DFT results

2H-WSe2 by r2SCAN0 -> lattice parameter a 3.285 Å, c 13.756 Å; vs lab value: a = 3.282, c = 12.937 Å (2H)
orthorhombic LuFeO3 [Pnma] by r2SCAN+rVV10 -> lattice parameter a 5.544 Å, b-axis length 7.526 Å, c 5.170 Å; vs lab value: a = 5.547, b = 7.565, c = 5.213 Å (diffraction, on the paper's own axes)
phenacite-type Li2MoO4 by optB86b-vdW -> lattice parameter a 14.367 Å, c 9.593 Å; vs lab value: a = 14.318, c = 9.576 Å (150 K, diffraction)
monoclinic CsBiGeS4 [No. 14] by GGA-PBEsol -> lattice parameter a 6.553 Å, b-axis length 6.784 Å, c 19.108 Å, interaxial angle β 112.50 degrees
L12 TiRh3 by revTPSS -> lattice parameter a 3.805 Å; vs lab value: a = 3.823 Å (AuCu3 type, alloys with 73 to 80 at.% Rh)
beta-Ga2Se3 [No. 9] by vdW-DF3-opt2 -> lattice parameter a 6.703 Å, b-axis length 11.703 Å, c 6.698 Å, interaxial angle β 108.90 degrees; vs lab value: a = 6.661, b = 11.652, c = 6.649 Å (X-ray powder diffraction, on the paper's own axes)
orthorhombic PrNi [No. 63] by B3LYP -> lattice parameter a 3.851 Å, b-axis length 10.922 Å, c 4.438 Å; vs lab value: a = 3.831, b = 10.543, c = 4.369 Å (diffraction, on the paper's own axes)
Cs3As [P63cm] by AM05 -> lattice parameter a 10.870 Å, c 11.249 Å; vs lab value: a = 10.783, c = 11.147 Å (single crystal, 293 K, single-crystal X-ray diffraction)
monoclinic InNbO4 [No. 13] by SCAN -> lattice parameter a 4.850 Å, b-axis length 5.789 Å, c 5.144 Å, interaxial angle β 90.98 degrees; vs lab value: a = 4.836, b = 5.771, c = 5.144 Å (powder X-ray diffraction, on the paper's own axes)
orthorhombic Cu2ZnSiS4 [No. 31] by vdW-DF-cx -> lattice parameter a 7.296 Å, b-axis length 6.384 Å, c 6.110 Å; vs lab value: a = 7.437, b = 6.4, c = 6.139 Å (single crystal, 296 K, single-crystal X-ray diffraction, on the paper's own axes)
CoS2 [Pa-3] by revPBE -> lattice parameter a 5.548 Å; vs lab value: a = 5.535 Å (pyrite)
BaHgS2 [Pmc21] by vdW-DF-cx -> lattice parameter a 4.198 Å, b-axis length 14.271 Å, c 7.284 Å; vs lab value: a = 4.217, b = 14.409, c = 7.335 Å (296 K, diffraction, on the paper's own axes)
monoclinic InSb2Se4Br [No. 12] by GGA-PBEsol -> lattice parameter a 20.740 Å, b-axis length 3.999 Å, c 11.878 Å, interaxial angle β 119.02 degrees; vs lab value: a = 20.772, b = 4.002, c = 11.939 Å (293 K, X-ray diffraction, on the paper's own axes)
Ba4Ge3S9Cl2 [P63] by rVV10 -> lattice parameter a 9.865 Å, c 12.107 Å; vs lab value: a = 9.82, c = 12.054 Å (hexagonal)
orthorhombic Cs2AgF4 [No. 64] by GGA-PBE -> lattice parameter a 14.444 Å, b-axis length 6.637 Å, c 6.636 Å
rock-salt VN [Fm-3m] by rev-vdW-DF2 -> lattice parameter a 4.099 Å; vs lab value: a = 4.14 Å (cF8)